F₄HKOTe [P2₁, no. 4], neutral F vacancy (V(F)) (site 3 of 4), 32-atom simulation cell
functional: r2SCAN+D3(BJ)
total spin moment per cell: 1 μB
largest single-site spin moment (m_max): 0.161 μB

Ag₂Au₃CuIn₄Sn₂ [Fmm2, no. 42]
functional: r²SCAN
average DOS within approximately ±0.4 eV of the Fermi level: 0.339 states/eV per atom
alloy formation enthalpy from the P-4m2 parent compounds Au₂AgIn₂Sn and Cu₂AgIn₂Sn: -0.142 meV per atom

CaLa₂O₂ [I4/mmm, no. 139]
functional: HSE
calculated E_gap: 0.00 eV

CdO₅Zn₄ [I-4, no. 82]
functional: r²SCAN
volume per atom: 12.7 Å3/atom

RuCoNi2 [R-3m], (10-10) surface, 6.6 Å film
functional: GGA-PBEsol
surface energy per unit area: 2.72 J/m2

AlSb₂Ti₅(101) surface [I4/mcm, no. 140], d_slab = 11.5 Å
functional: BEEF-vdW
remark: doubtful: it includes the strain energy of another functional's geometry
surface energy per unit area: 1.65 J/m2

AlCoCuIr(110) surface [F-43m, no. 216], d_slab = 8.2 Å
functional: vdW-DF
electron work function: 4.70 eV

magnesium nitride [Ia-3, no. 206], Ru-for-Mg substitution (Ru(Mg)), 1 of 24 replaced
functional: HSE
calculated widest band gap in the vicinity of the Fermi level: 1.185 eV
calculated E_gap (HOMO-LUMO): 1.185 eV
experiment: undoped Mg3N2 (anti-bixbyite, Ia-3): band gap 2.8 eV

CoNi3Cu6 [C2]
functional: SevenNet-0 (machine-learned potential)
G_VRH: 45.01 GPa
aggregate Young's modulus Y (VRH): 122.8 GPa
maximum phonon frequency at Γ (simulation cell): 245.9 1/cm
alloy formation enthalpy from the Immm parent compounds Co₂Cu₃ and Ni₂Cu₃: 16.16 meV per atom
ν (Hill average): 0.364
longitudinal sound velocity v_l (polycrystalline): 4.831 km/s

MgLaPt4Al2 [R-3m], (11-20) surface, 4.3 Å film
functional: HSE
calculated E_gap: 0.00 eV

Al7P2As5 [Imm2], neutral As vacancy (site 3 of 3), 28-atom cell, from the pure elements
functional: HSE
formation energy E_f: 4.50 eV

Ge₄S₂SnTe₃ [Cm, no. 8], Se-for-S substitution (Se(S)) (3-fold site), 1 of 6 replaced
functional: HSEsol
remark: doubtful: the cells may differ in a second way, such as a distortion that only some of them made, so their differences needn't come from the stated change
calculated widest band gap in the vicinity of the Fermi level: 0.808 eV
calculated E_gap (HOMO-LUMO): 0.808 eV

FLa₂NSe [C2/m, no. 12]
functional: r²SCAN
average electron effective mass: 1.03 m0

HfZn₈Zr₃ [P3m1, no. 156], neutral Zr-on-Zn antisite (Zr(Zn)) (site 1 of 4), 36-atom simulation cell
functional: r²SCAN
average DOS within approximately ±0.4 eV of the Fermi level: 0.849 states/eV per atom

hexagonal cadmium telluride
functional: HSE
calculated widest band gap in the vicinity of the Fermi level: 1.582 eV
calculated E_gap (HOMO-LUMO): 1.582 eV
experiment: CdTe (P63mc): band gap 1.47 eV (film, UV-Vis absorption)

Pd2AgCu3, (101) film, about 8 Å thick ({310} on the underlying cubic axes), with Ni for the outermost Cu
functional: HSE
net magnetic moment μ: 0.12 Bohr magnetons per atom